Simulation summary

- As<sub>2</sub>Cu<sub>2</sub>O<sub>10</sub>U (No. 12): r2SCAN+U nearest-neighbour As–O distance 1.66 Å, nearest-neighbour U–O distance 1.81 Å, nearest-neighbour Cu–O distance 1.97 Å
- Al<sub>2</sub>S<sub>3</sub> (No. 36): r2SCAN+rVV10 bulk/shear modulus ratio 1.76, longitudinal speed of sound 5.58 km/s, shear sound velocity 3.18 km/s, average speed of sound 3.53 km/s, Debye temperature 390 K, theoretical minimum κ<sub>L</sub> 0.91 W m-1 K-1
- Tl2YNpCl8 (P2/m): r2SCAN+U EFG tensor eigenvalue V<sub>zz</sub> for Tl 8.82 ×10²¹ V/m², (V<sub>xx</sub> − V<sub>yy</sub>)/V<sub>zz</sub> at the Tl site 0.79, EFG tensor eigenvalue V<sub>zz</sub> for Y -7.46 ×10²¹ V/m², (V<sub>xx</sub> − V<sub>yy</sub>)/V<sub>zz</sub> at the Y site 0.68
- EuNa<sub>3</sub>O<sub>8</sub>P<sub>2</sub> (No. 12): r2SCAN meta-GGA electron effective mass along [100] 13 m_e, conduction-band effective mass along b 30 m_e
- CoGaTh (No. 189): r2SCAN meta-GGA R at λ = 450 nm 56 %, R at λ = 550 nm 55 %, R at λ = 633 nm 57 %, R at λ = 650 nm 57 %
- CHfSnZr (No. 164): r2SCAN meta-GGA imaginary part of the interband dielectric function at 3 eV 15, imaginary part of the interband dielectric function at 5 eV 12
- KLiO<sub>4</sub>S (No. 33): r2SCAN meta-GGA volume per atom 13.9 A^3/atom; vs lab value: KLiO4S (P63): volume = 14.12 Å³/atom (diffraction)
- B<sub>2</sub>Ca<sub>3</sub>N<sub>4</sub> (No. 64): r2SCAN meta-GGA B 2p electron count per atom (filled states) 1.5, band center ε_2p − E<sub>VBM</sub> of occupied B states -3.08 eV, N 2p electron count per atom (filled states) 4.5, band center ε_2p − E<sub>VBM</sub> of occupied N states -2.31 eV
- Na2SrCoO4 (#82): HSE06 hybrid DFT largest sphere-integrated Co moment magnitude 2.19 μ_B, largest sphere-integrated O moment magnitude 0.14 μ_B
- Mg<sub>4</sub>Pd<sub>5</sub>Sb<sub>4</sub> (No. 160), 121Sb Mössbauer spectrum: r2SCAN meta-GGA mean IS (vs. InSb) 1.11 mm/s
- HgK<sub>2</sub>S<sub>2</sub> (No. 57): r2SCAN+rVV10 C44 11.0 GPa, C55 8.1 GPa, C66 8.1 GPa
- AuSe<sub>5</sub>Y<sub>6</sub> (No. 12): r2SCAN meta-GGA total DOS at the Fermi energy calculated with SOC 0.29 per eV per atom
- Cl<sub>6</sub>CuScTl (No. 5): r2SCAN+rVV10 shifted to the HSE06 gap computed absorption threshold measured from the band-gap energy 0.07 eV, optical absorption edge at 10 μm⁻¹ (direct transitions only) 2.42 eV, linear absorption coefficient (direct transitions, 589 nm) 0.00 per μm, ideal PCE at 0.5 μm absorber thickness (direct transitions only) 14.0 %
- BiInSn<sub>4</sub> (No. 12): r2SCAN meta-GGA bandwidth of hyperbolic dispersion 0.00 eV, avg. Im ε<sub>inter</sub> for λ from 800 to 2500 nm 95
- La<sub>3</sub>Pd<sub>2</sub>Sn<sub>4</sub> (No. 12): r2SCAN meta-GGA (remark: metallic, and in good metals electrons carry most of the heat) bulk/shear modulus ratio 2.34, longitudinal speed of sound 3.89 km/s, shear sound velocity 2.03 km/s, average speed of sound 2.27 km/s, Debye temperature 226 K, theoretical minimum κ<sub>L</sub> 0.50 W m-1 K-1
- K<sub>2</sub>P<sub>2</sub>Si (No. 72): r2SCAN+rVV10 mean net atomic charge of K from Bader analysis 0.78 e, mean net atomic charge of Si from Bader analysis 1.98 e, mean net atomic charge of P from Bader analysis -1.77 e
- MgPrPt (No. 189): r2SCAN meta-GGA ρ × λ (worst axis) 22.7 ×10⁻¹⁶ Ω m²
- CCrMnSi<sub>2</sub>Y<sub>2</sub> (No. 8): r2SCAN meta-GGA net magnetization 0.05 Bohr magnetons per atom
- Fe<sub>3</sub>Ir<sub>13</sub> (No. 38): r2SCAN meta-GGA shear elastic modulus 183 GPa, E-modulus 461 GPa, Poisson ratio (ν) 0.26, mass density 19.9 g/cm3, bulk modulus B 320 GPa, universal anisotropic index 0.44
- BiNbZr<sub>2</sub> (No. 123): r2SCAN meta-GGA ΔE<sub>f</sub> -0.24 eV atom⁻¹
- Ho(CO<sub>3</sub>)(OH) (No. 19): r2SCAN shifted to the HSE06 gap n<sub>a</sub>(589 nm) 1.77, RI at 589 nm (along b) 1.71, refractive index along the c axis at 589 nm 1.76
- CdOSeSr (No. 186): HSE06 hybrid DFT computed electronic band gap 2.45 eV
- Al<sub>3</sub>N<sub>2</sub>Sr<sub>7</sub> (No. 65): r2SCAN meta-GGA mean net atomic charge of Sr from Bader analysis 1.29 e, mean net atomic charge of Al from Bader analysis -1.65 e, mean net atomic charge of N from Bader analysis -2.04 e
- FeNbO<sub>4</sub> (No. 30): r2SCAN+U C44 65.7 GPa, C55 67.5 GPa, C66 99.3 GPa